{"compound": "ordered Hf0.25Zr0.75N", "space_group": "P-3m1", "system": "at 8 GPa", "method": "revPBE", "N(E) within ~0.4 eV of EF [states/eV per atom]": 0.252}
{"compound": "rutile nickel difluoride", "space_group": "P42/mnm", "method": "PBE+U", "min. optical phonon freq. at Γ (imag. as negative) [cm^-1]": -61.67}
{"compound": "trisodium arsenide", "space_group": "P63/mmc", "method": "PET-OMat-S (machine-learned potential)", "B0 [GPa]": 21, "measured": "bulk modulus = 24.5 GPa (α)"}
{"compound": "cubic potassium silicofluoride", "space_group": "Fm-3m", "method": "PBEsol", "min. optical phonon freq. at Γ (imag. as negative) [cm^-1]": 49.77, "average electronic part of the relative permittivity": 1.919, "n∞ (orientational average)": 1.385, "linear birefringence (e-ray index minus o-ray index)": 0.000, "measured": "refractive index = 1.3391 (I1_1 type, at 589 nm)"}
{"compound": "RbCd4As3", "space_group": "R-3m", "system": "+1% biaxial strain in the (0001) plane", "method": "LDA", "average volume per atom [A^3/atom]": 25.6, "measured": "unstrained RbCd4As3 (R-3m): volume = 26.70 Å³/atom (200 K, diffraction)"}
{"compound": "La2TiAl3O9", "space_group": "Cmmm", "system": "at 3 GPa", "method": "PBEsol", "average volume per atom [A^3/atom]": 10.1}
{"compound": "TlAlAs2", "space_group": "P4/mmm", "method": "PET-MAD-S 1.6 (machine-learned potential)", "elastic tensor component C44 [GPa]": 3.48, "Poisson's ratio (Voigt–Reuss–Hill average)": 0.407}
{"compound": "ordered Sn0.75Ge0.25O2", "space_group": "Immm", "system": "+1.5% biaxial strain in the (100) plane", "method": "r2SCAN", "remark": "doubtful", "calculated lowest direct bandgap [eV]": 1.584}
{"compound": "AsGa2AlN4", "space_group": "P-4m2", "method": "PBEsol", "average volume per atom [A^3/atom]": 12.1}
{"compound": "barium silicide", "space_group": "I41/amd", "method": "PBE", "average volume per atom [A^3/atom]": 25.7, "measured": "BaSi2 (P-3m1): volume = 25.20 Å³/atom (diffraction)"}
{"compound": "MnFe2Pt", "space_group": "Pmm2", "method": "PBE", "average volume per atom [A^3/atom]": 13.4}
{"compound": "TiSiC2", "space_group": "P63mc", "system": "-1.5% biaxial strain in the (0001) plane", "method": "PBEsol", "average volume per atom [A^3/atom]": 11.3}
{"compound": "MnFe2Ni9", "space_group": "Cmmm", "system": "-0.8% biaxial strain in the (001) plane", "method": "LDA", "magnetic moment per atom [μ_B/atom]": 1.15}
{"compound": "silicon dioxide", "space_group": "Ima2", "method": "LDA", "remark": "doubtful: it includes the strain energy of another functional's geometry", "E_form [eV per atom]": -3.13, "measured": "SiO2 (alpha quartz, P3121): formation enthalpy = -910.94 kJ/mol"}
{"compound": "Na2NiGe2O6", "space_group": "Fdd2", "method": "PBE+U", "magnetic moment per atom [μ_B/atom]": 0.18}
{"compound": "Sc4AsN3", "space_group": "Cm", "method": "PET-MAD-S 1.6 (machine-learned potential)", "average volume per atom [A^3/atom]": 17.1}